Computed values

## GaS in #166, isolated sheet, N = 2 layers
vdW-DF-C09 results
IP: 5.8 eV
observed: GaS (P63/mmc): ionisation energy 6.5 eV

## 3R-MoTe2
rev-vdW-DF2 results
calculated minimum vertical band gap: 1.100 eV
observed: MoTe2 (P63/mmc): smallest direct gap 1.03 eV (room-temperature photoluminescence)

## AuO2 (001) in #141, thickness t = 11.8 Å
PBE+D3(BJ) results
work function φ: 6.4 eV

## ordered AlAs0.5Sb0.5 in #160, substitutional Ni on the Al site (Ni_Al) (next to 1 As and 3 Sb), 1 out of 14
SCAN results
remark: doubtful
net spin magnetisation per cell: 1 μ_B
highest spin magnetic moment among all atomic sites: 0.737 μ_B